Simulation summary

crystal	symmetry	case	theory	remark	result	experiment
α-bismuth(III) oxide	-	with r2SCAN cell and atomic positions	G0W0@PBE	-	calculated least direct gap 3.54 eV	Bi2O3 (β, tetragonal, P-421c): band gap 2.58 eV
delafossite silver indium oxide	R-3m	-	r²SCANh	-	volume 14.6 Å³ per atom	volume 14.63 Å³/atom (diffraction)
cubic Yb (ytterbium)	Fm-3m	-	BEEF-vdW	-	lattice constant a 5.281 Å	a = 5.46 Å (fcc, 298 K)
CuH	P63mc	-	HSE06+D3	-	calculated band gap 1.55 eV	-
GdFeO3	Pnma	-	HSEsol	-	bulk modulus 205 GPa	bulk modulus 182 GPa (GdFeO3-type perovskite, isothermal, from high-pressure compression)
hexagonal Ti₂Ga	P6₃/mmc	-	vdW-DF2	-	spin moment of Ti 0.00 μB	-
polydymite (trinickel tetrasulfide)	-	-	PBEsol	-	volume 14.4 Å³ per atom	volume 15.10 Å³/atom (diffraction)
hexagonal close-packed thulium	-	-	r²SCANh	4f moments left out	spin moment of Tm 0.39 μB	ordered moment 7 μB (hexagonal, for Tm, neutron diffraction)